DFT results

| crystal | symmetry | system | expt. | theory | remark | volume [Å³ per atom] |
|---|---|---|---|---|---|---|
| ScAuO2 | P6_3/mmc, #194 | -0.5% equibiaxial strain in (0001) | - | PET-OMat-S (machine-learned potential) | - | 14.1 |
| SrAg2SiS4 | I222 | - | - | PET-MAD-S 1.6+D3(BJ) (machine-learned potential) | - | 21.4 |
| ZnSnN2 | R3m, #160 | - | - | DFT-PBEsol | - | 13.5 |
| MoSe3 | Pnma, #62 | - | - | r2SCAN+rVV10 | - | 26.4 |
| MgCd2HgSSe3 | Pm | - | - | LAK | - | 28.7 |
| CaCo3B | Pm-3m, #221 | - | - | DFT-HSE06 | doubtful | 14.3 |
| ordered InP0.75Sb0.25 | P-43m, #215 | - | - | DFT-PBEsol | - | 27.6 |
| kawazulite (Bi2Te2Se) | - | -1.5% strain applied along the [1-100] axis | - | r2SCAN+D3(BJ)-ATM | - | 33.0 |
| MoRh3Al2 | P4/mmm | - | - | DFT-r2SCAN | - | 13.6 |
| ordered Si0.75Ge0.25O2 | P1, #1 | - | - | DFT-HSE06 | - | 15.7 |
| stannite-type Cu2ZnGeSe4 | - | -2% equibiaxial strain in (001) | unstrained Cu2ZnGeSe4 (I-42m): volume 21.73 Å³/atom (diffraction) | DFT-r2SCAN | - | 21.4 |
| Y6AlGaN2 | Fm-3m, #225 | - | - | PET-OMat-S (machine-learned potential) | - | 21.6 |